Cs2ZnSi [Cmcm], -3% equibiaxial strain in (001) by PBEsol+D3(BJ) → conduction-band effective mass 0.46 mₑ
Mg3Al2Se6 [R3] by PET-OMAD-S (machine-learned potential) → bulk modulus K 32 GPa
Ag2Cu3Al5 [Cm] by r2SCAN → unit-cell parameter a 12.38 angstrom, b-axis lattice constant 4.142 angstrom, lattice constant c 7.220 angstrom, density ρ 5.922 g/cm^3, nearest-neighbor distance averaged over all atoms 2.497 angstrom, angle between the a and c axes of the conventional cell 124.9 deg
B5N3As2 [Cm] by HSE06 → calculated direct gap E_g,dir 1.050 eV
ScAl3N4 [Amm2], C2 order by HSE06 → calculated band-gap energy 4.16 eV
C4H5N3O2 [P1], at 4.5 GPa by r2SCAN+D3(BJ) → volume 7.8 Å3/atom [experiment: C4H5N3O2 (P1) at ambient pressure: volume = 9.69 Å³/atom (105 K, diffraction)]
Sn3Sb2Se6 [P-31m], +0.75% shear strain between [11-20] and [0001] by r2SCAN → DOS within ~0.4 eV of E_F 0.138 states/eV per atom, strain energy 0.130 meV atom⁻¹, shear stress τ 0.194 GPa
VCu3 [Pm-3m] by HSE06 → DOS within ~0.2 eV of E_F 0.266 states/eV per atom, spin polarization around the Fermi energy -24.37 %, max. atomic spin moment m_s 2.766 μ_B
NiAgCu2 [P2/m] by optB86b-vdW → DOS within ~0.2 eV of E_F 0.517 states/eV per atom, mean magnitude of the group velocity on the Fermi surface 5.017 10⁵ m/s
Ba4SrMgN2Bi2 [Cmmm] by PBEsol → formation enthalpy -0.83 eV/atom
C16H14IN3S2 [P1], at 6 GPa by rVV10 (remark: doubtful) → directionally averaged hole effective mass (harmonic mean) 4.917 mₑ
Sr3Sb2P [P-62m] by HSE06 → calculated band-gap energy 0.47 eV
KPbF3 [Pm-3m] by SevenNet-l3i5 (machine-learned potential) → lowest zone-centre optic mode frequency (negative when imaginary) -85.98 cm⁻¹
MgSi2O5 [Cmcm] by HSE06 → density ρ 3.526 g/cm^3, nearest-neighbor distance averaged over all atoms 1.731 angstrom, unit-cell parameter a 3.190 angstrom, b-axis lattice constant 9.880 angstrom, lattice constant c 9.590 angstrom, average distance from the Si site to its 6 nearest neighbors 1.875 angstrom
C10H10O4S2 [P-1] by DD-r2SCANH → calculated direct gap E_g,dir 5.505 eV
triclinic Ag2Mo2O7 by HSE06 → calculated band-gap energy 3.45 eV [experiment: band gap = 2.63 eV (diffuse reflectance)]
Rb3OsO4 [I4/mmm] by r2SCAN → volume 20.0 Å3/atom
Na2ScCrSe4 [P2/m], spins parallel by r2SCAN → net magnetization 0.37 μB/atom
GaScO3 [R3m], lattice parameters set to GaAlO3 values by PBEsol → calculated band-gap energy 2.90 eV
Zn4HgSeTe4 [P1], +1.6% equibiaxial strain in (001) by PBEsol → conduction-band effective mass 0.05 mₑ
HfZr2Ni4Ge4 [Immm], uniaxial strain ε = -1% along [100] by r2SCAN → unit-cell parameter a 3.874 angstrom, b-axis lattice constant 6.502 angstrom, lattice constant c 12.95 angstrom, density ρ 9.026 g/cm^3, nearest-neighbor distance averaged over all atoms 2.491 angstrom, distance from hafnium to the closest atom in its first coordination shell 2.743 angstrom
C26H16S2 [P2_1/c] by vdW-DF2 → calculated band-gap energy 2.27 eV
beta-InSe [P63/mmc] by HSE06+D3 → unit-cell parameter a 4.028 angstrom, lattice constant c 17.24 angstrom, density ρ 5.316 g/cm^3, nearest-neighbor distance averaged over all atoms 2.640 angstrom, distance from indium to the closest atom in its first coordination shell 2.640 angstrom, first-shell In bond distance (max.) 2.789 angstrom [experiment: a = 4, c = 16.62 Å (powder, X-ray diffraction), density = 5.55 g/cm³ (hexagonal)]
Sc4Ag2MgAl [R-3m], +0.75% uniaxial strain along [11-20] by r2SCAN → lattice constant c 24.01 angstrom, density ρ 4.468 g/cm^3, nearest-neighbor distance averaged over all atoms 2.933 angstrom, distance from silver to the closest atom in its first coordination shell 2.913 angstrom, first-shell Ag bond distance (max.) 3.561 angstrom, mean strain normal to the load axis -0.225 %